Computed values

NaCu2InTiSe4 in P-42m
functional: GGA-PBEsol
calculated energy gap: 0.9 eV

CuKCs4O2Se in P4/mmm
functional: HSE
calculated energy gap: 2.1 eV

ZnRh3Ca2 in R-3m, +2% uniaxial strain along [0001]
functional: PBEsol+SOC
calculated energy gap: 0.0 eV

NbCrSr2O6 in C2/m, spins alternating (001) planes
functional: r²SCAN
calculated energy gap: 2.1 eV
experiment: NbCrSr2O6 (Fm-3m): band gap 2.36 eV (diffuse reflectance)

A15 Nb3Si, +0.8% uniaxial strain along [001]
functional: sX-LDA
calculated energy gap: 0.0 eV
experiment: unstrained Nb3Si (Pm-3n): band gap 0 eV (a metal, no gap)

BiPt4Ag4 in I4/mmm
functional: HSE12s
calculated energy gap: 0.0 eV

Cr4ZrHf in P-3m1
functional: HSE
calculated energy gap: 0.0 eV

Cd4ZnS4Se in P1
functional: HSE
calculated energy gap: 2.1 eV

Co2Cd2RbKCl12 in C2
functional: HSE
calculated energy gap: 3.5 eV

fcc Cr
functional: HSE
calculated energy gap: 0.0 eV
experiment: Cr (phase not stated): band gap 0 eV (metallic, no gap)

Ni3Pt3FeMn in C2/m
functional: HSE
calculated energy gap: 0.0 eV

Mg3BN3 in P63/mmc
functional: optB88-vdW
calculated energy gap: 1.3 eV

HgCdSTe in P3m1, +1.5% biaxial strain in the (11-20) plane, other dimensions held
functional: r²SCAN
calculated energy gap: 0.0 eV

pyrite-type SiO2
functional: HSE
calculated energy gap: 6.5 eV
experiment: SiO2 (phase not stated): band gap 9.0 eV (indirect)

C6H8Cl2N2Ni in P2/c
functional: PBEsol+DMFT
calculated energy gap: 1.1 eV

MnSbS2Br in C2/m, -1% biaxial strain in the (001) plane
functional: r2SCAN+rVV10
calculated energy gap: 1.3 eV

Na2H16SO12 in P-1
functional: r2SCAN+D3(BJ)
remark: doubtful: the cell isn't fully relaxed
calculated energy gap: 6.0 eV

Fe13Ge3 in Pm-3m, +1.5% uniaxial strain along [110]
functional: HSE
calculated energy gap: 0.0 eV

Pd2SeS3 in P2_1, -1.6% biaxial strain in the (001) plane
functional: M06-SX
calculated energy gap: 1.5 eV

AgPbTeF in P4/nmm
functional: HSE
calculated energy gap: 1.4 eV

LiF2H in R-3m, +4.5% biaxial strain in the (11-20) plane
functional: GGA-PBEsol
calculated energy gap: 7.7 eV

Ni2Co5Fe2Si in P4/mmm
functional: r²SCAN
calculated energy gap: 0.0 eV

Rh2FeS4 in P-1
functional: HISS
remark: doubtful: the cell isn't fully relaxed
calculated energy gap: 1.9 eV

CdTi2 in P6_3/mmc
functional: r2SCAN+SOC
calculated energy gap: 0.0 eV

HgBe2CdTe4 in I-42m
functional: HSE
calculated energy gap: 1.7 eV

OsMg6S6O2 in I4/mmm
functional: rVV10
calculated energy gap: 0.2 eV

Pt2WS4Te2 in C2/m
functional: GGA-PBEsol
remark: doubtful: a missing or small moment may come from starting with too little spin, or none
calculated energy gap: 0.0 eV

Al3Co3Ti2 in P4mm
functional: HSE
calculated energy gap: 0.0 eV

BaCaCdSb2 in Cmc21, +2% uniaxial strain along [100]
functional: M11
calculated energy gap: 5.1 eV

Co2ZrY in P4/mmm
functional: r²SCAN
calculated energy gap: 0.0 eV

Ta4HfC3N in Cm, -0.5% uniaxial strain along [100]
functional: GGA-PBEsol
calculated energy gap: 0.0 eV

Ta2NbWSe8 in Pmm2, +4.5% biaxial strain in the (010) plane
functional: LDA
calculated energy gap: 0.0 eV